Calculated properties

| crystal | symmetry | method | volume [A^3/atom] | lab value |
|---|---|---|---|---|
| sodium vanadium trioxide | Cmcm, #63 | r²SCAN+U+rVV10 | 14.4 | NaVO3 (Cc): volume 13.74 Å³/atom (diffraction) |
| Sc2Mg2Ag | I4/mmm, #139 | r²SCAN+rVV10 | 21.8 | - |
| Sc2CrMo2O12 | Fmm2, #42 | r²SCAN+rVV10 | 13.9 | - |
| SiO(SO4) | P212121, #19 | r2SCAN | 10.7 | - |